| Formula | Space group | Case | Method | Remark | Result | experiment |
|---|---|---|---|---|---|---|
| HfZr₄Zn₅ | P4/mmm | [100] axis strained uniaxially by +0.8% | r2SCAN | - | lattice constant c 16.53 Å; density 7.925 g/cm³; mean distance to the nearest neighbour 2.865 Å; shortest distance from Zn to its first shell of neighbours 2.838 Å; longest distance from Zn to its first shell of neighbours 3.352 Å; mean transverse strain -0.320 % | - |
| paraguanajuatite (Bi₂Se₃) | - | [11-20] axis strained uniaxially by +1% | HSE06+D3 | - | lattice constant c 29.42 Å; density 7.439 g/cm³; mean distance to the nearest neighbour 2.883 Å; shortest distance from Se to its first shell of neighbours 2.837 Å; longest distance from Se to its first shell of neighbours 3.072 Å; mean transverse strain -0.282 % | unstrained Bi2Se3 (R-3m): density = 7.27 g/cm³ (solid at its melting point); unstrained Bi2Se3 (rhombohedral, R-3m): a = 4.14, c = 28.701 Å (300 K, hexagonal setting, powder XRD) |
| ZrNbPd₁₂Sb₂ | I4/mmm | [100] axis strained uniaxially by +1.6% | r2SCAN | - | lattice constant c 7.885 Å; density 11.04 g/cm³; mean distance to the nearest neighbour 2.777 Å; shortest distance from Zr to its first shell of neighbours 2.796 Å; longest distance from Zr to its first shell of neighbours 2.862 Å; mean transverse strain -0.579 % | - |
| MgMnCu₄Zn₂ | P4/mmm | (100)-plane biaxial strain: -1.5% | r2SCAN | - | lattice constant c 5.986 Å; density 7.447 g/cm³; mean distance to the nearest neighbour 2.528 Å; shortest distance from Mn to its first shell of neighbours 2.522 Å; longest distance from Mn to its first shell of neighbours 2.553 Å | - |
| C₂₃H₂₅NO₄ | P-1 | under 2 GPa pressure | r²SCAN+D3(BJ) | - | lattice constant c 10.70 Å; density 1.457 g/cm³; mean distance to the nearest neighbour 1.145 Å; shortest distance from H to its first shell of neighbours 1.028 Å; longest distance from H to its first shell of neighbours 1.091 Å; change in volume -11.65 % | - |
| VB₃ | R-3m | [1-100] axis strained uniaxially by +1.6% | r2SCAN | - | lattice constant c 24.92 Å; density 4.405 g/cm³; mean distance to the nearest neighbour 1.821 Å; shortest distance from B to its first shell of neighbours 1.702 Å; longest distance from B to its first shell of neighbours 2.140 Å; mean transverse strain -0.216 % | - |
| Ag₆AsPO₈ | R3 | (10-10)-plane biaxial strain: -1.5% | r2SCAN | - | lattice constant c 10.41 Å; density 6.542 g/cm³; mean distance to the nearest neighbour 1.861 Å; shortest distance from Ag to its first shell of neighbours 2.231 Å; longest distance from Ag to its first shell of neighbours 2.521 Å; strain normal to the (10-10) plane 2.346 % | - |
| VMn2Ge | P4/mmm | +1.2% biaxial strain in the (100) plane | PBEsol | - | lattice constant c 2.981 Å; density 8.258 g/cm³; mean distance to the nearest neighbour 2.464 Å; shortest distance from Ge to its first shell of neighbours 2.464 Å; longest distance from Ge to its first shell of neighbours 2.499 Å; strain normal to the (100) plane -0.998 % | - |
| La₂AsPO₈ | I-4 | [100] axis strained uniaxially by -1% | HSE06 | - | lattice constant c 11.89 Å; density 5.533 g/cm³; mean distance to the nearest neighbour 1.761 Å; shortest distance from P to its first shell of neighbours 1.546 Å; longest distance from P to its first shell of neighbours 1.546 Å; mean transverse strain 0.403 % | - |
| MgZn₄SSe₄ | R3m | (10-10)-plane biaxial strain: +0.75% | r2SCAN | - | lattice constant c 49.56 Å; density 4.592 g/cm³; mean distance to the nearest neighbour 2.433 Å; shortest distance from Se to its first shell of neighbours 2.454 Å; longest distance from Se to its first shell of neighbours 2.587 Å; strain normal to the (10-10) plane -0.622 % | - |
| Y₃Ru₂In | P4/mmm | [100] axis strained uniaxially by +2% | r2SCAN | - | lattice constant c 10.86 Å; density 7.314 g/cm³; mean distance to the nearest neighbour 2.996 Å; shortest distance from Y to its first shell of neighbours 2.922 Å; longest distance from Y to its first shell of neighbours 3.535 Å; mean transverse strain -0.639 % | - |
| rhombohedral S | R-3 | -0.75% biaxial strain in the (11-20) plane | HSE06+D3 | doubtful: two programs disagree under rev-vdW-DF2 | lattice constant c 4.498 Å | unstrained S (rhombohedral S6, R-3): a = 10.818, c = 4.28 Å (hexagonal axes) |
| HgMg₄Se₂Te₃ | R3m | [11-20] axis strained uniaxially by +1.6% | r2SCAN | - | lattice constant c 54.25 Å; density 4.463 g/cm³; mean distance to the nearest neighbour 2.698 Å; shortest distance from Hg to its first shell of neighbours 2.685 Å; longest distance from Hg to its first shell of neighbours 2.803 Å; mean transverse strain -0.541 % | - |
| Pt₂Si₃ | P6₃/mmc | [11-20] axis strained uniaxially by +0.5% | r2SCAN | - | lattice constant c 12.01 Å; density 9.893 g/cm³; mean distance to the nearest neighbour 2.463 Å; shortest distance from Si to its first shell of neighbours 2.420 Å; longest distance from Si to its first shell of neighbours 2.743 Å; mean transverse strain -0.194 % | Pt2Si3 (P63/mmc): a = 3.841, c = 11.924 Å (film, X-ray diffraction) |
| RbKCl₂F₁₂ | R-3 | (11-20)-plane biaxial strain: +2% | HSE06 | - | lattice constant c 15.10 Å; density 2.743 g/cm³; mean distance to the nearest neighbour 1.921 Å; shortest distance from F to its first shell of neighbours 1.762 Å; longest distance from F to its first shell of neighbours 1.783 Å | - |
| Co2AuSn | P4/mmm | +2% biaxial strain in the (100) plane | PBEsol | - | lattice constant c 3.591 Å; density 12.56 g/cm³; mean distance to the nearest neighbour 2.658 Å; shortest distance from Au to its first shell of neighbours 2.658 Å; longest distance from Au to its first shell of neighbours 2.826 Å; strain normal to the (100) plane -1.824 % | - |
| Sb8S9 | R-3m | -1.6% uniaxial strain along [1-100] | r²SCAN+D3(BJ) | - | lattice constant c 96.80 Å; density 4.920 g/cm³; mean distance to the nearest neighbour 2.707 Å; shortest distance from S to its first shell of neighbours 2.635 Å; longest distance from S to its first shell of neighbours 2.892 Å; mean transverse strain 0.642 % | - |
| K₂TeBrCl₅ | I4mm | [100] axis strained uniaxially by -2.4% | r2SCAN | - | lattice constant c 10.52 Å; density 2.854 g/cm³; mean distance to the nearest neighbour 2.781 Å; shortest distance from Br to its first shell of neighbours 2.696 Å; longest distance from Br to its first shell of neighbours 2.696 Å; mean transverse strain 0.682 % | - |
| Hf₄AgIn₃ | I4/mmm | (100)-plane biaxial strain: +1% | r2SCAN | - | lattice constant c 17.72 Å; density 11.57 g/cm³; mean distance to the nearest neighbour 3.066 Å; shortest distance from Hf to its first shell of neighbours 3.063 Å; longest distance from Hf to its first shell of neighbours 3.143 Å; strain normal to the (100) plane -1.035 % | - |
| CaBi₂O₆ | P-31m | (10-10)-plane biaxial strain: -0.5% | HSE06 | - | lattice constant c 5.021 Å; density 6.970 g/cm³; mean distance to the nearest neighbour 2.129 Å; shortest distance from Bi to its first shell of neighbours 2.092 Å; longest distance from Bi to its first shell of neighbours 2.099 Å; strain normal to the (10-10) plane 0.386 % | - |
| In₃Ga₄P₄As₃ | R3m | (0001)-plane biaxial strain: -3% | HSE06 | doubtful: the cell may not be fully relaxed | lattice constant c 70.97 Å; shortest distance from Ga to its first shell of neighbours 2.361 Å; longest distance from Ga to its first shell of neighbours 2.459 Å; strain normal to the (0001) plane 1.571 % | - |
| SnS₂ | R-3m | [1-100] axis strained uniaxially by +1.2% | HSE06+D3 | - | lattice constant c 18.44 Å; density 4.244 g/cm³; mean distance to the nearest neighbour 2.555 Å; shortest distance from S to its first shell of neighbours 2.555 Å; longest distance from S to its first shell of neighbours 2.574 Å; mean transverse strain -0.259 % | unstrained SnS2 (P-3m1): density = 4.5 g/cm³ (288 to 298 K) |
| cinnabar (HgS) | P3₂21 | - | r²SCAN+D3(BJ) | - | lattice constant c 9.556 Å; density 7.997 g/cm³; mean distance to the nearest neighbour 2.388 Å | a = 4.146, c = 9.497 Å (cinnabar), density = 8.1 g/cm³ (trigonal, red, 293 K) |
| Fe₃Cu₄ | R3 | (10-10)-plane biaxial strain: +4.5% | PBEsol | - | lattice constant c 6.449 Å; density 8.441 g/cm³; mean distance to the nearest neighbour 2.425 Å; shortest distance from Cu to its first shell of neighbours 2.445 Å; longest distance from Cu to its first shell of neighbours 2.652 Å; strain normal to the (10-10) plane -3.041 % | - |
| TiAu4 | I4/m | +3% uniaxial strain along [110] | r2SCAN | - | lattice constant c 3.880 Å; density 16.28 g/cm³; mean distance to the nearest neighbour 2.797 Å; shortest distance from Au to its first shell of neighbours 2.789 Å; longest distance from Au to its first shell of neighbours 3.149 Å; mean transverse strain -1.187 % | unstrained TiAu4 (NiMo4 type, I4/m): c = 4.002 Å |
| brannerite-type ZnV₂O₆ | - | - | r2SCAN | doubtful | lattice constant c 6.573 Å; shortest distance from O to its first shell of neighbours 1.671 Å | a = 9.265, b = 3.524, c = 6.589 Å (monoclinic ambient phase, 300 K, powder XRD, on the paper's own axes) |
| NaC₉H₇O₇ | P-1 | [001] axis strained uniaxially by -0.5% | r2SCAN | - | lattice constant c 10.51 Å; density 1.734 g/cm³; mean distance to the nearest neighbour 1.195 Å; shortest distance from O to its first shell of neighbours 0.972 Å | NaC9H7O7 (P-1): a = 7.053, b = 7.124, c = 10.566 Å (single crystal, 296 K, single-crystal X-ray diffraction, on the paper's own axes) |
| La2NiAl4Ge2 | I4/mmm | +2.4% biaxial strain in the (100) plane | r2SCAN | - | lattice constant c 20.45 Å; density 5.231 g/cm³; mean distance to the nearest neighbour 2.692 Å; shortest distance from La to its first shell of neighbours 3.091 Å; longest distance from La to its first shell of neighbours 3.361 Å; strain normal to the (100) plane -1.387 % | - |
| Pb₄SnS₄Te | I4mm | [100] axis strained uniaxially by -0.5% | r2SCAN | - | lattice constant c 32.00 Å; density 6.935 g/cm³; mean distance to the nearest neighbour 2.833 Å; shortest distance from Te to its first shell of neighbours 3.148 Å; longest distance from Te to its first shell of neighbours 3.208 Å; mean transverse strain 0.167 % | - |
| Sr₂PdLiAs₂ | P-6m2 | [010] axis strained uniaxially by -1% | r2SCAN | - | lattice constant c 8.662 Å; density 5.162 g/cm³; mean distance to the nearest neighbour 2.758 Å; shortest distance from As to its first shell of neighbours 2.499 Å; longest distance from As to its first shell of neighbours 2.513 Å; mean transverse strain 0.278 % | - |
| V₂WO₈ | Cmm2 | (001)-plane biaxial strain: +1% | r2SCAN | doubtful: two programs disagree under PBEsol | lattice constant c 3.931 Å; shortest distance from V to its first shell of neighbours 1.605 Å | - |
| BaNiO3 | P63mc | +2% biaxial strain in the (10-10) plane | PBEsol | - | lattice constant c 4.886 Å; density 6.080 g/cm³; mean distance to the nearest neighbour 2.052 Å; shortest distance from Ba to its first shell of neighbours 2.760 Å; longest distance from Ba to its first shell of neighbours 3.610 Å; strain normal to the (10-10) plane -1.005 % | unstrained BaNiO3 (P63mc): a = 5.631, c = 4.808 Å (diffraction) |